With r2SCAN, we obtain for Pa2O5 (space group R-3m, rhombohedral) a volume of 13.6 Å³ per atom.
Calculations on AgMn3O6 (space group P2/m) with r2SCAN+U yield a volume of 12.6 Å³ per atom.
With r2SCAN+U+rVV10, we obtain for YNiMnO4 (space group P2_1, monoclinic) a volume of 10.6 Å³ per atom.
With r2SCAN, we obtain for TiO2 (space group I4/mmm) a volume of 11.9 Å³ per atom. When TiO2 (P42/mnm) is measured, the volume is 10.38 Å³/atom (diffraction).
With r2SCAN, we obtain for Nb5Ga3 (space group I4/mcm, tetragonal) a volume of 16.8 Å³ per atom. In experiments on it, the volume is 16.78 Å³/atom (diffraction).
With r2SCAN+rVV10, we obtain for CaHgSn (space group R3m, rhombohedral) a volume of 26.5 Å³ per atom.
Calculations on LuNiP (space group Pnma, orthorhombic) with r2SCAN yield a volume of 15.0 Å³ per atom.
With r2SCAN, we obtain for Sr4Ti2Ge3O10 (space group C2/m, monoclinic) a volume of 13.2 Å³ per atom.
Calculations on Y2CoTiO6 (space group P2_1/m, monoclinic) with r2SCAN+U yield a volume of 11.4 Å³ per atom.
Calculations on Ru2FeGa (space group Fm-3m, cubic) with r2SCAN yield a volume of 13.2 Å³ per atom.
With r2SCAN, we obtain for CaMg3GeN4 (space group Cm, monoclinic) a volume of 12.8 Å³ per atom.
Calculations on NaAlF4 (space group Cmcm, orthorhombic) with r2SCAN+rVV10 yield a volume of 12.5 Å³ per atom. Measurements on it find a volume of 11.86 Å³/atom (293 K, diffraction).